Calculations on a V_Si[0] center in hexagonal pentatantalum trisilicide (supercell size: 32 atoms) with GGA-PBEsol yield a density of states within about 0.4 eV of the Fermi level of 0.631 states/eV per atom.
Calculations on Ba2TiTaO6 [P4/mmm] with GGA-PBEsol yield a density of states within about 0.4 eV of the Fermi level of 0.218 states/eV per atom.
With GGA-PBE, we obtain for a V_Sc[0] center in cubic scandium nitride (supercell size: 32 atoms) a mean outward shift of the defect site's first shell of neighbours of 0.127 Å and a largest shift of a host atom of 0.127 Å.
With vdW-DF2, we obtain for a Sc_W center (site 2 of 2) in W3HfS8 [P-6m2, No. 187] (1/9 substitution) a density of states within about 0.4 eV of the Fermi level of 0.220 states/eV per atom.
With GGA-PBE, we obtain for a Ga_Ge center in phenacite-type germanium nitride (1/12 substitution) (remark: doubtful: the moment doesn't fit the electron count, so bands are partly filled on this k-mesh) a net spin moment of the cell of 0.851 μB and a largest spin moment on one atom of 0.177 μB.
Calculations on a (100) slab of Ca2Sb [I4/mmm, No. 139] (9.4 Å slab) with GGA-PBE yield a computed band gap of 0.0 eV.
Calculations on Mn substituting for Co (7-fold site) in Co9S8 [I4/mmm] (1 in 18) with GGA-PBE yield a density of states within about 0.4 eV of the Fermi level of 0.505 states/eV per atom, a spin polarisation near the Fermi level of -8.64 %, a net spin moment of the cell of 1.199 μB and a largest spin moment on one atom of 1.467 μB.
Calculations on an As_S center (next to 3 Mo) in TiMoS4 [P-6m2, No. 187] (1/16 substitution) with GFN1-xTB (tight binding) (remark: doubtful: it relaxed to a cell whose proportions differ from the given one's by over 8%) yield a density of states within about 0.4 eV of the Fermi level of 0.660 states/eV per atom.
Calculations on a (001) slab of rock-salt tantalum carbide (17.9 Å slab) with GGA-PBEsol yield a work function of 3.8 eV. As measured, it has a work function of 4.3 eV ((001) face, experiment quoted from Aizawa).
Calculations on Cr2CoAl [F-43m, No. 216] with MACE-MPA-0 (machine-learned potential) yield a lowest optical phonon at the zone centre (negative if imaginary) of 164.6 cm⁻¹.
Calculations on an isolated sheet of niobium diselenide (NbSe2) [P6_3/mmc, No. 194] (4 ML) with DFT-LDA yield a work function of 5.9 eV. When NbSe2 (P63/mmc) is measured, the work function is 5.9 eV.
Calculations on a (11-20) slab of Sc3AlN4 [R-3m, No. 166] (6.3 Å slab) with GGA-PBE yield a surface energy of 2.3 J/m2.
Calculations on a (10-10) slab of 4H-germanium (H-terminated 13.9 Å slab) with r2SCAN+D3(BJ) (remark: doubtful: it includes the strain energy of another functional's geometry) yield a surface energy relative to the bulk and H2 molecules of 0.420 J/m².
Calculations on zinc-blende BP [F-43m] with GW (G0W0 from PBE) yield a computed band gap of 2.0 eV. Measurements on BP (F-43m) find a band gap of 2.1 eV (zincblende, 300 K).
With PET-OMat-S (machine-learned potential), we obtain for Al5InAs5P [Cm, No. 8] a volume of 24 Å³/atom.
Calculations on a (001) slab of Pb3SeTe2 [Immm, No. 71] (20.1 Å slab) with GGA-PBEsol (remark: doubtful: the gap is so narrow that the bands may be crossed or inverted) yield a computed smallest direct gap of 0.244 eV.